Computed values

HfZrGe2N4 in Pmm2 by PBEsol (remark: doubtful) -> N(E) within ~0.2 eV of EF 0.287 states/eV per atom
CaMg4Ta in P-6m2 by LAK (remark: doubtful: it includes the strain energy of another functional's geometry) -> ΔHf 0.27 eV atom⁻¹
B3 silver monochloride, +1% uniaxial strain along [110] by GLLB-SC -> computed minimum direct band gap 3.123 eV [measured: unstrained AgCl (phase not stated): smallest direct gap 5.46 eV (4.2 K, exciton peak plus binding energy, optical absorption)]
trirutile magnesium antimonate by MACE-MPA-0 (machine-learned potential) -> cell volume per atom 11.5 Å^3/atom [measured: volume 10.97 Å³/atom (diffraction)]
Hg2SSe in P3m1, -3% biaxial strain in the (0001) plane, other dimensions held by WC -> lowest q = 0 optical phonon frequency ν_opt (minus sign if imaginary) 10.28 cm⁻¹
Cs2Pb2ClBr5 in Fmm2, -2.4% biaxial strain in the (010) plane, other dimensions held by PBE0@PBE -> computed minimum direct band gap 2.854 eV
SnSSe in P3m1, P3m1 order with 20% unlike pairs by rev-vdW-DF2 -> cell volume per atom 24.6 Å^3/atom
GaAlN2 in P3m1, -1% biaxial strain in the (0001) plane by HSE06@PBE -> computed minimum direct band gap 3.775 eV
MgIn3 in Cmmm by PBE+D3(BJ) (remark: doubtful: the k-mesh, or the interpolation on it, may be too coarse) -> N(E) within ~0.2 eV of EF 0.408 states/eV per atom, average Fermi velocity 10.04 10⁵ m/s
CaI2 (calcium diiodide) in Pnnm, +1.6% uniaxial strain along [010], other dimensions held by r2SCAN -> strain energy per atom 0.993 meV per atom, tension-positive uniaxial stress 0.471 GPa
HfMoCN in P3m1, +3% biaxial strain in the (0001) plane, other dimensions held by PBE -> N(E) within ~0.2 eV of EF 0.456 states/eV per atom, average Fermi velocity 3.699 10⁵ m/s
GdYPt2Sb2 in R3m by PBEsol -> cell volume per atom 23.4 Å^3/atom
W2Mo2S5Se3 in Pm, +1.2% uniaxial strain along [100] by GFN1-xTB (tight binding) -> cell volume per atom 18.2 Å^3/atom
Pt2Pd3Ge2V3 in P3m1 by MS2 (remark: doubtful: it includes the strain energy of another functional's geometry) -> ΔHf -0.05 eV atom⁻¹
Pb6S5Se in P-6m2 by PBE -> mh* (harmonic average over directions) 0.260 m₀
B20 manganese silicide, +1% biaxial strain in the (111) plane by PET-OMat-S (machine-learned potential) -> strain energy per atom 2.549 meV per atom, mean biaxial stress (tension positive) 3.481 GPa